Calculated properties

BaSrCaAs2 (Cmc21) by DD-PBE0 -> calculated smallest direct gap 1.966 eV
gallium(III) selenide (Imm2), on the lattice of Ga2S3 by PBE0 -> calculated smallest direct gap 2.600 eV [experiment: unstrained Ga2Se3 (α, sphalerite, F-43m): smallest direct gap = 2.1 eV]
B20 RuGe (P213), +0.75% biaxial strain in the (111) plane by optB88-vdW (remark: doubtful: the gap is so narrow that the bands may be crossed or inverted) -> calculated smallest direct gap 0.205 eV [experiment: unstrained RuGe (B20 cubic, P213): band gap = 0.15 eV (ceramic, electrical resistivity)]
W3MoS2Se6 (P3m1), +0.75% biaxial strain in the (0001) plane by optPBE-vdW -> calculated smallest direct gap 0.557 eV
CsTlIn2I4 (P2/m), -0.5% uniaxial strain along [010] by SCAN0 -> calculated smallest direct gap 3.583 eV
LaTiBiO6 (P312) by DFT-PBEsol -> calculated smallest direct gap 1.951 eV
mercury(II) cyanamide (I-42d) by hybrid DFT (HSE06) -> calculated smallest direct gap 3.707 eV
rock-salt lead selenide by GW (G0W0@HSE06) -> calculated smallest direct gap 0.937 eV [experiment: smallest direct gap = 0.29 eV (rocksalt, 300 K, direct)]
Fr2CsH3 (I4/mmm), on the lattice of Fr2RbH3 by DD-r2SCANH -> calculated smallest direct gap 4.086 eV
lanthanum nitride (I-43m) by hybrid DFT (HSE06) -> calculated smallest direct gap 1.538 eV
rock-salt germanium selenide (Fm-3m) by hybrid DFT (HSE06) -> calculated smallest direct gap 0.196 eV [experiment: GeSe (Pnma): smallest direct gap = 1.15 eV (single crystal, room-temperature absorption)]
NaBaYWO6 (F-43m) by hybrid DFT (HSE06) -> calculated smallest direct gap 3.968 eV
3R-MoSe2 (R3m) by HSE06+D3 -> calculated smallest direct gap 2.020 eV [experiment: MoSe2 (2H, P63/mmc): smallest direct gap = 1.69 eV (single crystal, 77 K, A exciton series limit, E perpendicular to c, exciton absorption series)]
cubic lithium antimonide, +3.6% shear strain between [110] and [001] by AM05 -> calculated smallest direct gap 2.072 eV [experiment: Li3Sb (Fm-3m): smallest direct gap = 3.1 eV (film, optical)]
Sr2YAuO6 (Fm-3m) by DD-r2SCANH -> calculated smallest direct gap 4.090 eV
orthorhombic mercuric oxide, +2% biaxial strain in the (001) plane, other dimensions held by GW (G0W0@r2SCAN) -> calculated smallest direct gap 3.068 eV
Cs2CaZn2Se3S (Cm), on the lattice of Cs2SrZn2Se3S by rev-vdW-DF2 -> calculated smallest direct gap 1.678 eV
silicon diselenide (P3221) by DFT-PBEsol -> calculated smallest direct gap 1.592 eV
TiSb2O6F2 (P-3) by DFT (r2SCAN) -> calculated smallest direct gap 3.412 eV
ordered MgS0.2Se0.8 (I4/mmm), +0.75% biaxial strain in the (001) plane by LDA (VWN) -> calculated smallest direct gap 1.877 eV
GaPSSe3 (P1), +1.5% biaxial strain in the (001) plane by hybrid DFT (HSE06) -> calculated smallest direct gap 2.934 eV
zinc-blende boron phosphide (F-43m), +1.5% shear strain between [110] and [001] by DFT-PBEsol -> calculated smallest direct gap 3.177 eV [experiment: BP (F-43m): smallest direct gap = 4.25 eV (film, photo- and electroreflectance)]
zinc sulfide (P63mc), at 10 GPa by DFT (LDA) -> calculated smallest direct gap 2.333 eV [experiment: ZnS (β, zincblende, F-43m) at ambient pressure: band gap = 3.84 eV]
LaAlIn2O6 (R-3) by GW (G0W0@r2SCAN) -> calculated smallest direct gap 4.448 eV
PtSBr2 (P21/m), -2% biaxial strain in the (100) plane by DFT (LDA) -> calculated smallest direct gap 1.057 eV
tellurium dioxide (C2) by r2SCAN+SOC -> calculated smallest direct gap 3.458 eV [experiment: TeO2 (alpha-TeO2 (paratellurite), P41212): smallest direct gap = 3.79 eV (powder, diffuse reflectance spectroscopy)]
CdBeSe2 (Cm) by HSE12s -> calculated smallest direct gap 2.565 eV
CsAlTe2 (I4/mcm) by hybrid DFT (HSE06) -> calculated smallest direct gap 2.961 eV
Y2MoO6 (I-42m), on the lattice of Lu2MoO6 by hybrid DFT (HSE06) -> calculated smallest direct gap 5.393 eV
KZnAs (P63/mmc) by hybrid DFT (HSE06) -> calculated smallest direct gap 1.097 eV
Mg3CdZn2O6 (P3m1) by hybrid DFT (HSE06) -> calculated smallest direct gap 1.970 eV
ordered Ge0.125Si0.875C (F-43m) by DFT (LDA) -> calculated smallest direct gap 1.393 eV